{"compound": "Ti2Sn", "space_group": "P63/mmc", "method": "r²SCAN+SOC", "average volume per atom [Å³/atom]": 18.1, "experiment": "volume = 17.81 Å³/atom (diffraction)"}
{"compound": "PtNiCu6", "space_group": "P4/mmm", "method": "MACE-MPA-0 (machine-learned potential)", "bulk modulus K [GPa]": 151}
{"compound": "BaPtNiAs2", "space_group": "I-4m2", "method": "v2-sregTM", "density of states within about 0.2 eV of the Fermi energy [states/eV per atom]": 0.771}
{"compound": "AsP5", "space_group": "Cm", "method": "rev-vdW-DF2", "remark": "without LO-TO splitting", "highest phonon wavenumber at q = 0 (without LO–TO splitting) [1/cm]": 453}
{"compound": "Ta2NbTiS8", "space_group": "Pmm2", "method": "rVV10", "formation energy [eV per atom]": -1.19}
{"compound": "Pt7Ni2", "space_group": "P-31m", "method": "EV93", "density of states within about 0.2 eV of the Fermi energy [states/eV per atom]": 1.413, "spin polarization near the Fermi level [%]": -47.47, "largest on-site spin moment [μ_B]": 0.995}
{"compound": "LiRuF6", "space_group": "P312", "method": "r²SCAN-L", "electron effective mass [m₀]": 5.58}
{"compound": "chalcopyrite CuGaTe2", "space_group": "I-42d", "system": "uniaxial strain ε = -3% along [110]", "method": "hybrid DFT (HSE06)", "calculated direct gap Eg,dir [eV]": 1.249, "total energy per atom referenced to zero strain [meV per atom]": 5.885, "tension-positive uniaxial stress [GPa]": -2.298, "experiment": "unstrained CuGaTe2 (chalcopyrite, I-42d): band gap = 1.24 eV (direct)"}